## rhombohedral Ni2Ta7C4S6 [R-3m]
r2SCAN+rVV10 results
volume per atom: 14.1 Å³/atom

## tetragonal CrNi4Cu2Al [I4/mmm]
PBE results
volume per atom: 11.7 Å³/atom

## monoclinic Mg(OH)2 [Cm]
vdW-DF-cx results
volume per atom: 7.8 Å³/atom
measured: Mg(OH)2 (P-3m1): volume = 8.20 Å³/atom (diffraction)

## monoclinic Rb2ThO3 [C2/m]
PBE results
volume per atom: 20.8 Å³/atom

## trigonal SiN [P-3m1]
r2SCAN results
volume per atom: 12.6 Å³/atom

## tetragonal YNi2Sn2 [I4/mmm]
r2SCAN results
volume per atom: 19.5 Å³/atom

## orthorhombic Rh3B [Pnma]
r2SCAN results
volume per atom: 11.9 Å³/atom

## monoclinic CsLiHgCl4 [P2]
HSEsol results
volume per atom: 31.3 Å³/atom

## orthorhombic Cs3HgCl5 [P2221]
r2SCAN+rVV10 results
volume per atom: 32.7 Å³/atom

## trigonal UFe2C2 [P-3m1]
r2SCAN results
volume per atom: 11.9 Å³/atom

## rhombohedral Ba2SnTeO6 [R-3]
r2SCANh results
volume per atom: 14.9 Å³/atom

## α-MoTe2
rev-vdW-DF2 results
volume per atom: 25.4 Å³/atom
measured: volume = 24.96 Å³/atom (diffraction)

## NaPS2 [R-3m]
HSE06 results
volume per atom: 18.3 Å³/atom

## rhombohedral Ba2FeSbO6 [R-3m]
r2SCAN results
volume per atom: 14.1 Å³/atom

## ScCoB4 [Cmmm]
r2SCAN results
volume per atom: 8.6 Å³/atom

## monoclinic PbPdO4 [P2/m]
r2SCAN results
volume per atom: 12.2 Å³/atom

## ZrSiO [P4/nmm]
PBE results
volume per atom: 13.4 Å³/atom

## tetragonal Na2BaFeO5 [P4/nmm]
r2SCAN+U results
volume per atom: 13.4 Å³/atom

## rhombohedral MgMnO2 [R-3m]
PBE results
volume per atom: 10.3 Å³/atom

## N3S4Cl [P21/m]
r2SCAN+D4 results
volume per atom: 20.6 Å³/atom

## rhombohedral LiMnFeF6 [R3]
r2SCAN+U results
volume per atom: 12.0 Å³/atom

## orthorhombic ordered Cs0.75Li0.25Sn [Pmmn]
PBE results
volume per atom: 45.8 Å³/atom

## orthorhombic Mn2Pd4ZnGa [Cmmm]
PBE results
volume per atom: 14.7 Å³/atom

## orthorhombic CaPt(CN)2 [Cmcm]
r2SCAN results
volume per atom: 17.1 Å³/atom

## rhombohedral Cu2MgO4 [R-3m]
r2SCAN results
volume per atom: 9.9 Å³/atom

## tetragonal K3BeH5 [I4/mcm]
r2SCAN+rVV10 results
volume per atom: 15.5 Å³/atom

## orthorhombic Cs4Ba3Mg10P10 [Amm2]
LAK results
volume per atom: 27.5 Å³/atom

## orthorhombic BaPbSi2O6 [Cmcm]
r2SCAN results
volume per atom: 15.7 Å³/atom
measured: volume = 15.51 Å³/atom (296 K, diffraction)

## orthorhombic NiGe [Pnma]
r2SCAN results
volume per atom: 13.3 Å³/atom
measured: volume = 13.40 Å³/atom (diffraction)

## rhombohedral La2Ce3P4Te [R-3m]
r2SCAN results
volume per atom: 28.1 Å³/atom

## orthorhombic PbCO3 [Pmmn]
r2SCAN+rVV10 results
volume per atom: 12.1 Å³/atom
measured: PbCO3 (Pnma): volume = 13.50 Å³/atom (diffraction)

## hexagonal CaAg2 [P6/mmm]
r2SCAN results
volume per atom: 23.3 Å³/atom
measured: CaAg2 (Imma): volume = 23.05 Å³/atom (diffraction)